r2SCAN meta-GGA gives tetragonal N36Th35 (space group P4/mmm) a net spin moment of 0.00 Bohr magnetons per atom.
r2SCAN meta-GGA predicts that two-layer pseudowollastonite (CaSiO3) (space group C2/c) has a static k value of 9.1. In the lab, it shows a static permittivity of 6.82 (α, ceramic, microwave frequency).
r2SCAN, with faces that a learned potential relaxed and DFT didn't gives orthorhombic distrontium ruthenate (space group Pbam) a formation energy of a 5 nm nanoparticle from MLIP-relaxed slabs (no DFT relaxation) of -2.155 eV per atom.
r2SCAN meta-GGA predicts that rhombohedral CsI6K3Mg (space group R-3c) has a theoretical E_gap of 4.04 eV.
r2SCAN meta-GGA predicts that trigonal NaS16Ti9 (space group P-3m1) has a formation energy of -1.58 eV per atom.
r2SCAN meta-GGA gives tetragonal Be2C2Si (space group P-4m2) an incompressibility of 218 GPa.
r2SCAN meta-GGA gives ReSi (space group P213) a net spin moment of 0.00 Bohr magnetons per atom.
r2SCAN meta-GGA gives rhombohedral C8Hf4S5Zr8 (space group R3m) a mass per unit volume of 7.47 g/cm³, a formation energy ΔE_cp relative to the most competing phases of 65 meV/atom, a cohesive energy E_c of 7.21 eV per atom and a density of states at the Fermi level of 0.32 per eV per atom.
r2SCAN meta-GGA predicts that orthorhombic La4N2Ni (space group Cmcm) has a mass per unit volume of 6.82 g/cm³, a formation energy ΔE_cp relative to the most competing phases of 81 meV/atom, a cohesive energy E_c of 5.17 eV per atom and a density of states at the Fermi level of 0.65 per eV per atom.
HSE06 hybrid DFT gives tetragonal HgMnTe2 (space group P-4m2) a theoretical direct gap E_g^dir of 1.53 eV and a theoretical band gap in the presence of spin-orbit coupling of 1.36 eV.
r2SCAN+D4 predicts that triclinic Bi4O7 (space group P-1) has an incompressibility of 87 GPa. When Bi4O7 (P-1) is measured, the bulk modulus is 101 GPa (synchrotron powder XRD in a diamond anvil cell).
r2SCAN meta-GGA gives a (112) slab of orthorhombic Ac3Cu4Ge4 (space group Immm) an E_vac − E_F of 3.35 eV.